Simulation summary

## Fe3Co2Ni (Cmmm, No. 65), -0.5% [010] uniaxial strain
PBE results
net magnetic moment: 2.05 μB/atom

## ordered Ba0.5Sr0.5O (R-3m, No. 166), ε_biax = -4.5% in the (0001) plane, all other strains zero
MACE-MPA-0 (machine-learned potential) results
energy relative to the unstrained cell: 48.60 meV/atom
mean in-plane stress, positive in tension: -9.846 GPa

## ordered Co2Ge0.5Si0.5 (Pmc21, No. 26), spin polarisation off
rVV10 results
remark: doubtful: it includes the strain energy of another functional's geometry
energy relative to the ferromagnetic start: 7.40 meV per Co atom

## BN (boron nitride), 2D form, in-plane εxx = εyy = +1.6%
Tersoff (force field) results
energy relative to the unstrained cell: 15.00 meV/atom
mean in-plane stress, positive in tension: 5.352 N/m

## CoNi2Si6 (P-3m1, No. 164), (0001) biaxial strain, ε = +0.75%
GFN1-xTB (tight binding) results
energy relative to the unstrained cell: 1.106 meV/atom
mean in-plane stress, positive in tension: 1.431 GPa

## TaCu (R-3m, No. 166)
PET-OMAD-S (machine-learned potential) results
formation energy: 0.26 eV/atom

## Pb2HfNbO6 (P4/mmm, No. 123)
PBE results
density of states within about 0.2 eV of the Fermi level: 0.360 states/eV per atom

## Mg2PtHg (P63/mmc, No. 194)
PBEsol results
formation energy: -0.42 eV/atom

## Al2PAs (P-4m2), -1% uniaxial strain along [110]
PBEsol results
lattice constant a: 3.930 Å
lattice constant c: 11.18 Å
density: 3.075 g/cm³
mean distance to the nearest neighbour: 2.404 Å
shortest distance from P to its first shell of neighbours: 2.382 Å
longest distance from P to its first shell of neighbours: 2.382 Å

## cotunnite (PbCl2) (Pnma), +2.4% biaxial strain in the (010) plane
PET-OMat-S (machine-learned potential) results
energy relative to the unstrained cell: 1.586 meV/atom
mean in-plane stress, positive in tension: 0.351 GPa

## ordered NiGe0.625Si0.375 (Pm, No. 6), +3% [100]/[010] shear strain
LDA results
density of states within about 0.4 eV of the Fermi level: 0.318 states/eV per atom

## Rb2GeSe3 (C2/m, No. 12), ε_biax = +3% in the (001) plane, all other strains zero
PBE0@PBE results
calculated smallest direct gap: 3.303 eV

## Mn2HgGe (Pmmm, No. 47)
PET-OMat-S (machine-learned potential) results
lowest optical phonon at the zone centre (negative if imaginary): 68.14 cm⁻¹

## Se (selenium) (C2/m, No. 12)
LDA results
remark: doubtful
density of states within about 0.2 eV of the Fermi level: 0.129 states/eV per atom

## ordered Ga0.75Al0.25Sb (Amm2, No. 38), at p = 1.5 GPa
PBEsol results
lattice constant a: 4.297 Å
lattice constant b: 8.594 Å
lattice constant c: 12.14 Å
density: 5.359 g/cm³
mean distance to the nearest neighbour: 2.627 Å
mean distance from the Sb site to its 4 nearest neighbours: 2.630 Å

## ordered Ga0.5Al0.5Te, 2D form, in-plane εxx = εyy = -0.8%
PBEsol results
mean distance to the nearest neighbour: 2.566 Å
height between the outermost atoms: 5.077 Å
shortest distance from Al to its first shell of neighbours: 2.475 Å
longest distance from Al to its first shell of neighbours: 2.658 Å

## Cs5RbCl6 (P-3m1, No. 164)
HSE06@PBE results
calculated smallest direct gap: 6.331 eV

## HfWSiPd (Pmmm)
PBE results
lattice constant a: 3.488 Å
lattice constant b: 4.226 Å
lattice constant c: 4.381 Å
density: 12.78 g/cm³
mean distance to the nearest neighbour: 2.740 Å
shortest distance from W to its first shell of neighbours: 2.740 Å

## Hf2VC3 (C2/m, No. 12)
PBE results
lattice constant a: 13.85 Å
lattice constant b: 3.183 Å
lattice constant c: 6.363 Å
density: 10.80 g/cm³
mean distance to the nearest neighbour: 2.192 Å
β of the conventional cell: 103.3 °

## Co2Pd2GeSi3 (Pm), on the lattice of Co2Ni2GeSi3
PBEsol results
mean distance to the nearest neighbour: 2.247 Å
mean distance from the Pd site to its 10 nearest neighbours: 2.546 Å

## AgSn2 (Fm-3m, No. 225), cell parameters taken from IrSn2
PBE results
remark: doubtful
density of states within about 0.2 eV of the Fermi level: 0.461 states/eV per atom
mean Fermi velocity: 11.12 10⁵ m/s

## In3Cu5O4 (Cm)
PBEsol results
remark: doubtful
density of states within about 0.4 eV of the Fermi level: 0.200 states/eV per atom

## Ni6GaSi2 (P-62m)
PET-OMat-S (machine-learned potential) results
formation energy: -0.44 eV/atom

## SbB7N8 (Cmm2, No. 35)
rev-vdW-DF2 results
formation energy: -0.63 eV/atom

## NaBiTi2O6 (sodium bismuth titanate) (P4/mmm, No. 123)
PBE results
mean electron effective mass: 0.70 m_e

## Co2PCl (P-4m2, No. 115)
PBE results
formation energy: 0.02 eV/atom

## ordered Nb0.5Ta0.5Ge (Pmm2, No. 25)
PBEsol results
calculated band gap: 0.00 eV

## K4ZnBiAs (R3m, No. 160), (10-10) biaxial strain, ε = +1%
PET-OMAD-S (machine-learned potential) results
volume: 40.0 Å³/atom

## rutile HfO2 (P42/mnm), +0.8% biaxial strain in the (001) plane
GW (G₀W₀@PBE) results
calculated smallest direct gap: 5.703 eV
experimental value: unstrained HfO2 (monoclinic, P21/c): smallest direct gap = 5.61 eV (powder, 300 K, diffuse reflectance)

## NiPt (P2, No. 3), -0.8% [001] uniaxial strain
MACE-MPA-0 (machine-learned potential) results
energy relative to the unstrained cell: 0.600 meV/atom
uniaxial stress, positive in tension: -1.770 GPa

## Li2InFeO4 (I-4m2, No. 119)
LDA results
volume: 9.3 Å³/atom

## Ta2NbGe6 (C222), +1% biaxial strain in the (010) plane
PBEsol results
longest distance from Ta to its first shell of neighbours: 2.891 Å
strain normal to the (010) plane: -0.489 %